First-principles data

SnP2N4 (Pna21)
functional: r2SCAN+rVV10
ΔH_f: -0.5 eV/atom

Ta6V13WS38 (P-3)
functional: DFT (r2SCAN)
ΔH_f: -1.1 eV/atom

Co2IrPd5Pt2 (P4/mmm)
functional: DFT (r2SCAN)
ΔH_f: 0.0 eV/atom

LiGaO2 (Pnma)
functional: r2SCAN+rVV10
ΔH_f: -2.2 eV/atom

BaZn2(AsO4)2 (R-3)
functional: DFT (r2SCAN)
ΔH_f: -1.9 eV/atom

NaLa4Y22N26 (P4/mmm), NSP calculation
functional: DFT (r2SCAN)
ΔH_f: -1.8 eV/atom

FeAs3 (P21/c)
functional: DFT (r2SCAN)
ΔH_f: -0.1 eV/atom

WNiPt (Ama2)
functional: DFT (r2SCAN)
ΔH_f: -0.2 eV/atom

Zn3MoN4 (P63mc)
functional: hybrid DFT (HSE06)
ΔH_f: -0.2 eV/atom

SnGe12Si4 (Fd-3m)
functional: hybrid DFT (HSE06)
ΔH_f: 0.1 eV/atom

Ni6Ru7Al12Te (P-4m2)
functional: DFT (r2SCAN)
ΔH_f: -0.7 eV/atom

K6MgTa2(PO4)6 (P-3)
functional: r2SCAN+rVV10
ΔH_f: -2.7 eV/atom

Cu3SbS3 (P21/c)
functional: DFT (r2SCAN)
ΔH_f: -0.3 eV/atom
expt.: formation enthalpy = -189.3 kJ/mol (powder, 298 K, EMF with solid electrolyte)

CeAl4 (Imma)
functional: DFT (r2SCAN)
ΔH_f: -0.4 eV/atom
expt.: CeAl4 (phase not stated): formation enthalpy = -0.36426 eV/atom (298 K)

InGa3O6 (P-1)
functional: r2SCANh
ΔH_f: -2.0 eV/atom

Rh2(TeO3)3 (P63/m)
functional: DFT (r2SCAN)
ΔH_f: -0.9 eV/atom

GaAlS3 (P31c)
functional: r2SCAN+rVV10
ΔH_f: -1.0 eV/atom

K2Pt8Zn (R-3m)
functional: DFT (r2SCAN)
ΔH_f: -0.2 eV/atom

Ca3Ge2S2 (R-3m)
functional: DFT (r2SCAN)
ΔH_f: -1.6 eV/atom

Bi2SeS2 (P21/m)
functional: r2SCAN+D4
ΔH_f: -0.4 eV/atom

K3Li2Ag4Sb3S12 (I-4)
functional: r2SCAN+rVV10
ΔH_f: -0.7 eV/atom

BaPtAs (P-6m2)
functional: DFT (r2SCAN)
ΔH_f: -1.1 eV/atom

BaLuGaO2S2 (Pnma)
functional: r2SCAN+rVV10
ΔH_f: -2.5 eV/atom

Nb2Ga2GeSi (Cmcm)
functional: DFT (r2SCAN)
ΔH_f: -0.3 eV/atom